Calculated properties

| Compound | Space group | Case | Method | Remark | Result | experiment |
|---|---|---|---|---|---|---|
| K2Se5 | C2/m | - | WC | - | calculated minimum direct energy gap 0.571 eV | - |
| AuGaSe2 | R-3m | - | DFT (r2SCAN) | - | calculated minimum direct energy gap 0.582 eV | - |
| Pb2ZrSnO6 | No. 123 | - | DFT (r2SCAN) | - | calculated minimum direct energy gap 2.937 eV | - |
| BiSO | No. 139 | - | DFT (r2SCAN) | - | calculated minimum direct energy gap 1.172 eV | - |
| C30H12O4 | P-1 | at 8 GPa | HSE06+D3 | - | calculated minimum direct energy gap 1.740 eV; directionally averaged hole effective mass (harmonic mean) 0.906 m_e | C30H12O4 (P-1): optical gap 2.2 eV (film, UV-vis absorption onset) |
| HfPt2S2Se4 | No. 8 | - | r²SCAN+D3(BJ) | - | calculated minimum direct energy gap 1.004 eV | - |
| C6H4F8N2O6 | No. 2 | - | HSE06+D3 | - | calculated minimum direct energy gap 6.386 eV | - |
| C22H12S2 | No. 4 | shear strain of +4.5% between the [010] and [100] directions | GW (G₀W₀@PBEsol) | doubtful: the cells may differ in a second way, such as a distortion that only some of them made, so their differences needn't come from the stated change | calculated minimum direct energy gap 2.757 eV | - |
| Pb5S2SeTe2 | No. 107 | 2 GPa | HSEsol | - | calculated minimum direct energy gap 0.615 eV | - |
| ferroelectric thiourea (CH4N2S) | - | 4 GPa | HSE06+D3 | - | calculated minimum direct energy gap 4.331 eV | - |
| rhombohedral Al4C3 | - | shear strain of +2.4% between the [1-100] and [11-20] directions | LC-ωPBE | - | calculated minimum direct energy gap 7.972 eV | - |
| Lu2In2SeS5 | No. 8 | - | HSE06+D3 | - | calculated minimum direct energy gap 1.632 eV | - |
| C2Cl2FNS | No. 19 | +3.6% equibiaxial strain in (001), other strain components zero | r²SCAN+rVV10 | - | calculated minimum direct energy gap 3.991 eV | - |
| GeIBr2 | No. 12 | 3 GPa | evGW0@r²SCAN | - | calculated minimum direct energy gap 4.437 eV | - |
| Ba4Zr4O11 | No. 38 | - | hybrid DFT (HSE06) | doubtful | calculated minimum direct energy gap 1.072 eV | - |
| LiLu2NbO6 | No. 14 | under biaxial strain of -0.8% in the (010) plane | HISS+SOC | - | calculated minimum direct energy gap 6.072 eV | - |
| CS2 | No. 136 | - | HSE06+D3 | - | calculated minimum direct energy gap 4.074 eV | - |
| ordered AlP0.2Sb0.8 | No. 82 | 4.5 GPa | DFT (PBEsol) | - | calculated minimum direct energy gap 1.359 eV | - |
| Cd3Pb4S3Se4 | R3m | - | DFT (PBEsol) | - | calculated minimum direct energy gap 0.602 eV | - |
| InGa6P3As4 | No. 160 | under biaxial strain of +1% in the (0001) plane | hybrid DFT (HSE06) | - | calculated minimum direct energy gap 1.436 eV | - |
| LiNbFeSn | No. 216 | under biaxial strain of +1% in the (001) plane | LDA (VWN) | - | calculated minimum direct energy gap 1.267 eV | - |
| Sr3PbS4 | No. 123 | fixed Sr3CaS4 cell | hybrid DFT (HSE06) | - | calculated minimum direct energy gap 1.800 eV | - |
| BiSbSeTe2 | No. 160 | - | HSE06+D3(BJ) | - | calculated minimum direct energy gap 0.431 eV | - |
| r-BN | No. 160 | - | hybrid DFT (HSE06) | - | calculated minimum direct energy gap 6.128 eV; directionally averaged hole effective mass (harmonic mean) 0.878 m_e | BN (hexagonal (layered), P63/mmc): smallest direct gap 6.42 eV (film, 300 K, photocurrent excitation spectroscopy) |